Simulation summary

At the HSE06+D3 level, C14H10 [P21] (at 1 GPa) shows a calculated electronic band gap of 3.58 eV. At the SG4 level, triclinic platinum nickel palladium selenide Pt2NiPdSe8 [No. 2] shows an electronic DOS in a window of about ±0.4 eV centered on the Fermi energy of 0.383 states/eV per atom. At the MACE-MPA-0 (machine-learned potential) level, Ruddlesden–Popper SRO327 [No. 139] (under biaxial strain of +2% in the (110) plane) shows a cell volume per atom of 13.8 Å³ per atom. In the lab, unstrained Sr3Ru2O7 (I4/mmm) shows a volume of 12.96 Å³/atom (diffraction). According to PBEsol, tetragonal FLuO3Sr2 [No. 129] has a hole conductivity effective mass (directional harmonic mean) of 1.409 m0. At the rev-vdW-DF2 level, rhombohedral At3P [No. 148] (under biaxial strain of -0.75% in the (0001) plane) shows a lattice constant a of 7.123 Å, a c-axis length of 20.30 Å, a density of 7.385 g/cm³, an average nearest-neighbor distance ⟨dNN⟩ of 2.768 Å, a shortest center-to-vertex distance in the P coordination polyhedron of 2.768 Å and a longest P bond length in the first coordination shell of 3.051 Å. According to PET-OMat-S (machine-learned potential), rhombohedral Mg-Pt-Pd-Ag compound Mg4PtPd2Ag [No. 166] has a second-order elastic constant C44 of 18.38 GPa, a Poisson's ratio (Voigt–Reuss–Hill average) of 0.404, a polycrystalline longitudinal sound velocity of 3.833 km/s, a vt (polycrystal) of 1.539 km/s and a Debye temperature derived from elastic moduli of 203.1 K. At the HSE06+D3(BJ) level, monoclinic C2H9N4Se4P [No. 9] (remark: doubtful: it includes the strain energy of another functional's geometry) shows an E_f of -0.17 eV atom⁻¹. At the PBEsol+DMFT level, CaVIrGe2 [I-4m2] shows a maximum long-time d-shell magnetic moment in the paramagnetic phase of 1.036 μ_B, a largest equal-time local magnetic moment of any d shell of 2.130 μ_B and an effective mass enhancement of 1.835. According to PBEsol, tetragonal Eu-Ti-Pt compound Eu3TiPt4 [No. 123] has a softest optical mode frequency at q = 0 (negative if unstable) of 34.95 1/cm. According to HSE06, orthorhombic lanthanum bismuth telluride La2BiTe [No. 70] has an electronic DOS in a window of about ±0.4 eV centered on the Fermi energy of 0.409 states/eV per atom. At the r²SCAN+rVV10 level, O1-nickel(IV) oxide (uniaxially strained by +0.8% along [1-100]) shows a cell volume per atom of 9.6 Å³ per atom. At the mTASK level, trigonal Cu5MgS5Se [No. 156] shows an electronic DOS in a window of about ±0.4 eV centered on the Fermi energy of 0.644 states/eV per atom. According to PBEsol+D3, uzonite (tetraarsenic pentasulfide) (remark: doubtful: it includes the strain energy of another functional's geometry) has an E_f of -0.14 eV atom⁻¹. At the HSE06 level, orthorhombic SeTeZr [No. 24] (uniaxially strained by -0.5% along [010]) shows a cell volume per atom of 38.7 Å³ per atom. According to evGW@r²SCAN, TlVBr6 [F-43m] has an absorption edge at α = 10 μm⁻¹ of 3.208 eV, an optical reflectance for 589 nm light of 18.24 %, a n at 589 nm of 2.491, an optical extinction coefficient at a wavelength of 589 nm of 0.000, a n at 193 nm of 1.599 and an optical extinction coefficient at a wavelength of 193 nm of 0.283. At the LDA level, tetragonal Co-Ni compound CoNi4 [No. 139] (remark: doubtful) shows a magneto-crystalline anisotropy energy per atom (positive values indicate an easy axis) of -0.008 meV/atom and a magnetocrystalline anisotropy constant K (K > 0 for an easy axis) of -0.124 MJ/m³. In experiments on Co0.2Ni0.8 (alloy, Fm-3m), the magnetic anisotropy constant is -0.0004 MJ/m³ (293 K, K1; composition in %).